{"compound": "HfSeH₂", "space_group": "Pmn2₁, #31", "system": "+2% uniaxial strain along [100], other dimensions held", "method": "DFT (PBEsol)", "frequency of the lowest Γ-point optical mode (negative values denote imaginary frequencies) [1/cm]": 89.33}
{"compound": "LiO₈", "space_group": "C2/m, #12", "method": "r2SCAN+D3(BJ)", "ΔHf [eV atom⁻¹]": -0.2}
{"compound": "CuAu-ordered Ga₀.₅Al₀.₅As", "space_group": "P4̄m2, #115", "method": "DFT (r2SCAN)", "remark": "without LO-TO splitting", "highest phonon wavenumber at q = 0 (without LO–TO splitting) [1/cm]": 375}
{"compound": "NaLiAgSb", "space_group": "F4̄3m, #216", "method": "DFT (PBEsol)", "polycrystalline longitudinal elastic wave velocity vl [km s⁻¹]": 3.812, "polycrystalline shear wave velocity [km s⁻¹]": 2.146, "Debye temperature (elastic) [K]": 264.1}
{"compound": "α-silver gallate", "system": "+2% uniaxial strain along [11-20], other dimensions held", "method": "DFT (r2SCAN)", "frequency of the lowest Γ-point optical mode (negative values denote imaginary frequencies) [1/cm]": 81.86}
{"compound": "LaAuTe", "space_group": "P4/nmm, #129", "method": "PET-OMat-S (machine-learned potential)", "remark": "without LO-TO splitting", "highest phonon wavenumber at q = 0 (without LO–TO splitting) [1/cm]": 124}
{"compound": "Cs₂Te₅", "space_group": "C2/m, #12", "method": "PET-OMat-S (machine-learned potential)", "volume [Å³/atom]": 45}
{"compound": "Ta2W2Ru", "space_group": "I4/mmm", "method": "hybrid DFT (HSE06)", "theoretical bandgap [eV]": 0.0}
{"compound": "ordered SnSe₀.₅S₁.₅", "space_group": "R3̄m, #166", "system": "+2.4% biaxial strain in the (0001) plane", "method": "DD-r2SCANH", "theoretical minimum direct band gap [eV]": 1.825}
{"compound": "Au₃TaSSe₃", "space_group": "R3m, #160", "method": "DFT (r2SCAN)", "volume [Å³/atom]": 28}
{"compound": "BaInFeF₆", "space_group": "P3m1, #156", "method": "hybrid DFT (HSE06)", "theoretical bandgap [eV]": 2.6}
{"compound": "VGaO₃", "space_group": "R3̄, #148", "system": "on the lattice of VAlO3", "method": "DFT (r2SCAN)", "remark": "without LO-TO splitting", "highest phonon wavenumber at q = 0 (without LO–TO splitting) [1/cm]": 766}
{"compound": "CdZn₃S₂Te₂", "space_group": "Pm, #6", "method": "B1WC", "volume [Å³/atom]": 25}
{"compound": "ordered HgSe₀.₂Te₀.₈", "space_group": "R3m, #160", "method": "DFT (r2SCAN)", "remark": "without LO-TO splitting", "highest phonon wavenumber at q = 0 (without LO–TO splitting) [1/cm]": 158}
{"compound": "CsO₂F₂", "space_group": "C2/m, #12", "method": "DFT (PBEsol)", "K0 [GPa]": 10}
{"compound": "Sr₃Sc₂O₅Se", "space_group": "P4/mmm, #123", "method": "r2SCAN+D3(BJ)-ATM", "remark": "without LO-TO splitting", "highest phonon wavenumber at q = 0 (without LO–TO splitting) [1/cm]": 751}
{"compound": "Ru₂PtNi", "space_group": "P4mm, #99", "method": "SCAN", "ΔHf [eV atom⁻¹]": 0.0}
{"compound": "MgZn₂Se₃", "space_group": "P4̄m2, #115", "method": "DFT (LDA)", "theoretical minimum direct band gap [eV]": 1.401}
{"compound": "In₃As₂N", "space_group": "Cmc2₁, #36", "method": "BEEF-vdW", "theoretical bandgap [eV]": 0.0}
{"compound": "RbFeSe2", "space_group": "I-4m2", "method": "SevenNet-0 (machine-learned potential)", "remark": "not the ground state; without LO-TO splitting", "highest phonon wavenumber at q = 0 (without LO–TO splitting) [1/cm]": 203}
{"compound": "Hf₂Mn", "space_group": "I4/mmm, #139", "system": "on the lattice of Ta2Mn", "method": "DFT (PBEsol)", "frequency of the lowest Γ-point optical mode (negative values denote imaginary frequencies) [1/cm]": 111.1}
{"compound": "PdPtCl₆", "space_group": "R3̄, #148", "method": "SG4", "electronic density of states near the Fermi level (within about 0.2 eV) [states/eV per atom]": 0.877}
{"compound": "Co₄Pt", "space_group": "I4/m, #87", "method": "GAM", "volume [Å³/atom]": 12}
{"compound": "In4N3P", "space_group": "P3m1", "method": "DFT (LDA)", "electronic density of states near the Fermi level (within about 0.2 eV) [states/eV per atom]": 0.100}
{"compound": "GeC (germanium carbide)", "space_group": "R3̄m, #166", "system": "-1% biaxial strain in the (0001) plane", "method": "DFT (PBEsol)", "E_strain [meV/atom]": 3.610, "average in-plane normal stress (+ tensile, − compressive) [GPa]": -4.700}
{"compound": "VO (vanadium(II) oxide)", "space_group": "P4/nmm, #129", "method": "DFT (r2SCAN)", "volume [Å³/atom]": 9, "experimental value": "VO (Fm-3m): volume = 8.74 Å³/atom (diffraction)"}
{"compound": "CsNaPdH₂", "space_group": "I4mm, #107", "system": "-0.75% biaxial strain in the (001) plane", "method": "DFT (PBEsol)", "frequency of the lowest Γ-point optical mode (negative values denote imaginary frequencies) [1/cm]": 17.21}
{"compound": "Y₂Ir₆B", "space_group": "Fm3̄m, #225", "method": "SevenNet-l3i5 (machine-learned potential)", "Voigt–Reuss–Hill shear modulus [GPa]": 49.84, "aggregate Young's modulus Y (VRH) [GPa]": 137.7, "elastic modulus C11 [GPa]": 265.2, "elastic modulus C12 [GPa]": 158.8, "elastic modulus C44 [GPa]": 47.73, "polycrystalline Poisson's ratio ν (Hill average)": 0.382}
{"compound": "Ga₄P₂AsSb", "space_group": "Pmm2, #25", "method": "DFT (PBEsol)", "density [g cm⁻³]": 4.919, "average nearest-neighbour interatomic distance [Å]": 2.421, "cell length a [Å]": 4.004, "b-axis lattice constant [Å]": 8.013, "c [Å]": 5.656, "mean bond length between the Ga site and its 4 nearest neighbours [Å]": 2.454}
{"compound": "NbVFe", "space_group": "Imma, #74", "method": "MACE-MPA-0 (machine-learned potential)", "remark": "without LO-TO splitting", "highest phonon wavenumber at q = 0 (without LO–TO splitting) [1/cm]": 253}
{"compound": "zincblende indium monobismuthide", "method": "PET-MAD-S 1.6 (machine-learned potential)", "directionally averaged lattice thermal conductivity κL at 300 K [W/(m·K)]": 14.08, "average lattice thermal conductivity of the isotopically pure crystal at 300 K [W/(m·K)]": 14.09, "experimental value": "InBi (P4/nmm): thermal conductivity = 0.011 W/(cm K)"}
{"compound": "CdHgSeTe", "space_group": "Pmm2, #25", "method": "DFT (r2SCAN)", "density [g cm⁻³]": 6.697, "average nearest-neighbour interatomic distance [Å]": 2.722, "cell length a [Å]": 4.511, "b-axis lattice constant [Å]": 4.516, "c [Å]": 6.324, "mean bond length between the Hg site and its 4 nearest neighbours [Å]": 2.765}